PbAt₂ (space group No. 186), +1.2% uniaxial strain parallel to [11-20]
functional: r2SCAN+rVV10
cell volume per atom: 44.8 A^3/atom

RhZnF₆ (space group No. 148), ε_biax = +2.4% in the (0001) plane
functional: SevenNet-0 (machine-learned potential)
cell volume per atom: 13.8 A^3/atom

AlLaTe₂ (space group No. 6), -3.6% uniaxial strain parallel to [001]
functional: PBEsol
cell volume per atom: 27.7 A^3/atom

TiCoSi (space group P4/nmm), at 15 GPa
functional: BEEF-vdW
cell volume per atom: 12.4 A^3/atom

Co3NiAl4 (space group Im-3m)
functional: HSEsol
remark: doubtful
cell volume per atom: 11.5 A^3/atom

La6MoO12 (space group R-3), at 4 GPa
functional: r2SCAN
cell volume per atom: 15.5 A^3/atom

half-Heusler SnCoNb
functional: HSE06
cell volume per atom: 17.0 A^3/atom
lab value: volume = 17.53 Å³/atom (diffraction)

PbCdPAs (space group No. 24)
functional: PBEsol
cell volume per atom: 28.0 A^3/atom

PbSe₂ (space group No. 140), ε_biax = -0.75% in the (001) plane
functional: PET-MAD-S 1.6 (machine-learned potential)
cell volume per atom: 27.2 A^3/atom

Ag2TaPO6 (space group P-1)
functional: SevenNet-l3i5 (machine-learned potential)
cell volume per atom: 14.5 A^3/atom

Hg₂Cu₂La (space group No. 69)
functional: PET-OMat-S (machine-learned potential)
cell volume per atom: 21.6 A^3/atom

Mo₃WSe₈ (space group No. 187), -0.75% uniaxial strain parallel to [11-20]
functional: rVV10
cell volume per atom: 21.3 A^3/atom

Na2GeN2 (space group I4/mmm), +0.75% biaxial strain in the (100) plane
functional: HSEsol
cell volume per atom: 16.2 A^3/atom

La₃NOSeS (space group No. 8)
functional: SevenNet-0 (machine-learned potential)
cell volume per atom: 23.5 A^3/atom

LiN₃ (space group No. 12)
functional: r2SCAN
cell volume per atom: 10.7 A^3/atom

Ga₄InP₅ (space group No. 160)
functional: r2SCAN
cell volume per atom: 21.3 A^3/atom